Simulation summary

HSE03+SOC gives AgPtAs (F-43m) a calculated VBM–CBM gap of 0.0 eV.
LDA predicts that WMoGe₄ (C2/m) has a calculated VBM–CBM gap of 0.0 eV.
HSE06 gives SiO₂ (R32) (under 20 GPa pressure) a calculated VBM–CBM gap of 6.9 eV. Experimentally, SiO2 (amorphous, fused silica) at ambient pressure has a band gap of 9.0 eV (298 K).
WC gives BaSrW₂O₈ (I-4m2) a calculated VBM–CBM gap of 4.4 eV.
r2SCAN+D4 predicts that Ag3AuS2 (R32) has a calculated VBM–CBM gap of 1.4 eV.
DD-r2SCANH predicts that KBTiO₄ (I-4) has a calculated VBM–CBM gap of 7.5 eV.
HSE06 gives PbBiVO₅ (P-1) (ε = -1.5% along [001], all other strain components zero) a calculated VBM–CBM gap of 4.0 eV.
HSE06 predicts that Ti₂PtPdIn₂ (P-6m2) has a calculated VBM–CBM gap of 0.0 eV.
HSE06 predicts that YIr₂Ga₂ (I4/mmm) has a calculated VBM–CBM gap of 0.0 eV.
r2SCAN+D3(BJ) gives AuGaTe₂ (P1) (+1% equibiaxial strain in (001), other strain components zero) a calculated VBM–CBM gap of 0.6 eV.
HSE06 predicts that PtSi2 (Fm-3m) (on the lattice of NiSi2) has a calculated VBM–CBM gap of 0.0 eV.
rMS-RPBEl predicts that Ag₃TaSe₄ (P-43m) has a calculated VBM–CBM gap of 1.8 eV.
r2SCAN predicts that Al₅P₂As₃ (I-4m2) (-2% equibiaxial strain in (110)) has a calculated VBM–CBM gap of 1.6 eV.
SOGGA11-X gives AuHg2BSe4 (I-4) a calculated VBM–CBM gap of 1.7 eV.
r2SCAN gives Si₃GeSn₂ (P3m1) (-2.25% equibiaxial strain in (0001), other strain components zero) a calculated VBM–CBM gap of 0.3 eV.
AM05 gives Mg₅Y₃ (I4/mmm) a calculated VBM–CBM gap of 0.0 eV.
PBEsol gives Ag₂CdGeS₄ (I-4) (+1.5% equibiaxial strain in (001)) a calculated VBM–CBM gap of 0.7 eV. In experiments on unstrained Ag2CdGeS4 (orthorhombic, Pna2_1, Pna21), the band gap is 2.32 eV.
EV93 predicts that MgF2 (Pa-3) (at 2 GPa) has a calculated VBM–CBM gap of 8.1 eV. As measured, MgF2 (P42/mnm) at ambient pressure has a band gap of 12.4 eV (reflectance).
DD-RSH-CAM predicts that Sc₂SiGeSe₆ (R3) has a calculated VBM–CBM gap of 2.2 eV.
LDA (VWN) predicts that HfTi₂V₆Mn₃ (Immm) has a calculated VBM–CBM gap of 0.0 eV.
TPSSh predicts that K₂PbSe₂O₈ (R-3m) (-2.4% equibiaxial strain in (11-20)) has a calculated VBM–CBM gap of 4.7 eV.
r2SCAN predicts that PdPt₂Al₃ (P4/mmm) has a calculated VBM–CBM gap of 0.0 eV.
r2SCAN+SOC predicts that La₃YIn₄S₁₂ (Pm) has a calculated VBM–CBM gap of 2.0 eV.
HSE06 predicts that MgHgO₂ (R-3m) (ε = +2% along [1-100], all other strain components zero) has a calculated VBM–CBM gap of 3.3 eV.